scheelite-type zirconium(IV) silicate
functional: PET-OMAD-S+D3(BJ) (machine-learned potential)
mean atomic volume: 9.6 Å³/atom
measured: volume = 10.09 Å³/atom (diffraction)

ScRh₂Ge₂ (#139)
functional: hybrid DFT (HSE06)
mean atomic volume: 16.5 Å³/atom

Ga₃BN₄ (#215)
functional: hybrid DFT (HSE06)
mean atomic volume: 9.8 Å³/atom

ZnSnP₂ (zinc tin diphosphide) (#115)
functional: DFT (r2SCAN)
mean atomic volume: 22.6 Å³/atom

InAgCu₂Sn₈ (#139)
functional: MACE-MPA-0 (machine-learned potential)
mean atomic volume: 26.1 Å³/atom

Ca₄BiTe₂Br (#139)
functional: optB88-vdW
mean atomic volume: 31.9 Å³/atom

AsNO (#9)
functional: hybrid DFT (HSE06)
mean atomic volume: 15.2 Å³/atom

Ba₂AgCu₂ (#166)
functional: HSE12
mean atomic volume: 35.2 Å³/atom

KVBr₆ (#12)
functional: hybrid DFT (HSE06)
mean atomic volume: 37.2 Å³/atom

Ag₂Al (#11)
functional: HISS
mean atomic volume: 16.8 Å³/atom

Nb₃MoW₂Ru₃Ni₃ (#2)
functional: SevenNet-l3i5 (machine-learned potential)
remark: doubtful: it relaxed to a cell whose proportions differ from the given one's by over 8%
mean atomic volume: 14.9 Å³/atom

TaNb₂Mo₅ (#139), -1.5% (001) biaxial strain
functional: DFT-LDA
mean atomic volume: 15.4 Å³/atom

SnHfS₄ (#160)
functional: rVV10
mean atomic volume: 22.8 Å³/atom

Cd₂SrBr₆ (#189)
functional: PET-MAD-S 1.6 (machine-learned potential)
mean atomic volume: 28.0 Å³/atom

TlAsF₆ (thallium(I) hexafluoroarsenate) (#148), +3% (112̄0) biaxial strain
functional: BEEF-vdW
mean atomic volume: 18.0 Å³/atom

MgIn₂GeN₄ (#121)
functional: hybrid DFT (HSE06)
mean atomic volume: 13.5 Å³/atom

Ga₂PSb (#160)
functional: DFT (r2SCAN)
mean atomic volume: 24.4 Å³/atom

RuO2 (P42/mnm), +1% biaxial strain in the (110) plane
functional: DFT (r2SCAN)
mean atomic volume: 10.5 Å³/atom
measured: unstrained RuO2 (P42/mnm): volume = 10.45 Å³/atom (diffraction)

In₂BiSbS₂ (#8), [010] axis strained uniaxially by -2%
functional: HSE06+D3(BJ)
mean atomic volume: 27.4 Å³/atom

Ca2SnSiAs4 (I-4)
functional: DFT (r2SCAN)
mean atomic volume: 26.8 Å³/atom

Nb₄Cu (#69)
functional: hybrid DFT (HSE06)
mean atomic volume: 16.7 Å³/atom

LaGa₂ (#191)
functional: optB88-vdW
mean atomic volume: 23.9 Å³/atom
measured: volume = 23.71 Å³/atom (diffraction)

RhZnCu4 (F-43m)
functional: MS-B86bl
mean atomic volume: 12.4 Å³/atom

NaRh3B (P6/mmm)
functional: PET-OMAD-S (machine-learned potential)
mean atomic volume: 13.6 Å³/atom

NbPt₂ (#71), [010] axis strained uniaxially by +1%
functional: r²SCAN+SOC
mean atomic volume: 15.8 Å³/atom
measured: unstrained NbPt2 (Immm): volume = 15.60 Å³/atom (diffraction)

antifluorite Be₂Si
functional: DFT (PBEsol)
mean atomic volume: 12.1 Å³/atom

RbK2TlI4 (P2/m)
functional: vdW-DF-cx
mean atomic volume: 45.1 Å³/atom

La₆MoO₁₂ (#148)
functional: MACE-MPA-0 (machine-learned potential)
mean atomic volume: 16.2 Å³/atom

Lu₂WMo (#99)
functional: PET-OMat-S (machine-learned potential)
mean atomic volume: 21.8 Å³/atom

FrScTe₂ (#194)
functional: DFT-LDA
mean atomic volume: 33.8 Å³/atom

PbCd5Se6 (R3)
functional: DFT (PBEsol)
mean atomic volume: 29.6 Å³/atom

CuBiZrS₄ (#74), under an applied pressure of 2 GPa
functional: r²SCAN+SOC
mean atomic volume: 21.8 Å³/atom